DFT results

BrCrS (Pmmn), at p = 4 GPa by rev-vdW-DF2 => average volume per atom 20 Å3/atom
Cl6KNb (F-43m), +0.8% (001) biaxial strain by SevenNet-l3i5+D3(BJ) (machine-learned potential) => average volume per atom 30 Å3/atom
zinc-blende CSn (F-43m) by r2SCAN+rVV10 => average volume per atom 16 Å3/atom
HgY (Pm-3m) by PET-OMat-S (machine-learned potential) => average volume per atom 26 Å3/atom [observed: volume = 24.96 Å³/atom (diffraction)]
Ag3Li2Na3Se4 (Cm) by DFT-PBE => average volume per atom 24 Å3/atom
anatase-type O2Sn (I41/amd) by PET-OMAD-S+D3(BJ) (machine-learned potential) => average volume per atom 14 Å3/atom [observed: O2Sn (P42/mnm): volume = 11.91 Å³/atom (diffraction)]
rhombohedral BaO3Ti (R3m), -2% strain applied along the [0001] axis by DFT-PBE => average volume per atom 13 Å3/atom [observed: unstrained BaO3Ti (R3m): volume = 12.84 Å³/atom (diffraction)]
Ba3CaOP2 (P4/mmm) by DFT-PBE => average volume per atom 34 Å3/atom
GeMoSi3W (P4mm), -1% (001) biaxial strain by DFT-r2SCAN => average volume per atom 14 Å3/atom
O6SnSr2Zr (I4/m) by DFT-PBEsol => average volume per atom 14 Å3/atom
ordered In0.8Al0.2As (I-4m2) by optB88-vdW => average volume per atom 28 Å3/atom
Ag3NaCl2Br2 (R-3m), at 1 GPa by MACE-MPA-0 (machine-learned potential) => average volume per atom 23 Å3/atom
NbRu4TaTi2 (P4/mmm) by PET-MAD-S 1.6 (machine-learned potential) => average volume per atom 15 Å3/atom
delta-Ga2O3 by PET-OMAD-S (machine-learned potential) => average volume per atom 10 Å3/atom [observed: Ga2O3 (C2/m): volume = 10.44 Å³/atom (273 K, diffraction)]
AlIn2PbSr2 (P3m1) by DFT (LDA) => average volume per atom 28 Å3/atom
CSi7 (C2/m), +1.5% (001) biaxial strain by DFT-r2SCAN => average volume per atom 18 Å3/atom
Ba2O6SnTi (P4/mmm), -3% (110) biaxial strain by rigid-ion Morse (force field) => average volume per atom 13 Å3/atom
Na4SeSO8 (F222), -1.2% uniaxial strain along [100] by DFT-r2SCAN => average volume per atom 13 Å3/atom
CoGeMgO4 (Pnma) by PBE+U => average volume per atom 11 Å3/atom
SnPbSSe (Pmc21) by r2SCAN+rVV10 => average volume per atom 26 Å3/atom
CoFe (Cmmm), +0.75% strain applied along the [001] axis by MEAM (force field) => average volume per atom 11 Å3/atom [observed: unstrained CoFe (Pm-3m): volume = 11.66 Å³/atom (diffraction)]
NbS4Sn (P2/m), -2.25% strain applied along the [010] axis by PBE+D3(BJ) => average volume per atom 21 Å3/atom
rock-salt GeSe by DFT-PBEsol => average volume per atom 22 Å3/atom [observed: GeSe (Pnma): volume = 22.57 Å³/atom (diffraction)]
PbSe3Zr (P63/mmc) by DFT-PBEsol => average volume per atom 26 Å3/atom
ordered GaTe0.125Se0.875 (P3m1), +1.5% strain applied along the [11-20] axis by PBE+D3(BJ) => average volume per atom 25 Å3/atom
C3Si2 (I-4m2), +1.2% strain applied along the [001] axis by GFN1-xTB (tight binding) => average volume per atom 10 Å3/atom
In4P2AsSb (P-42m) by DFT-PBEsol => average volume per atom 28 Å3/atom
B4N3P (Cm), +0.75% biaxial strain in the (001) plane by GFN1-xTB (tight binding) => average volume per atom 8 Å3/atom
Pb3S2Se3Sn2 (R-3m) by DFT-PBE => average volume per atom 28 Å3/atom
AlB2N3 (Cmc21), -1.6% (010) biaxial strain by DFT-r2SCAN => average volume per atom 7 Å3/atom
ordered Zr0.5Ti0.5N (P4/mmm) by DFT-PBE => average volume per atom 11 Å3/atom
hexagonal B2Mg, +1.5% strain applied along the [1-100] axis by PET-OMAD-S (machine-learned potential) => average volume per atom 10 Å3/atom [observed: unstrained B2Mg (P6/mmm): volume = 9.68 Å³/atom (diffraction)]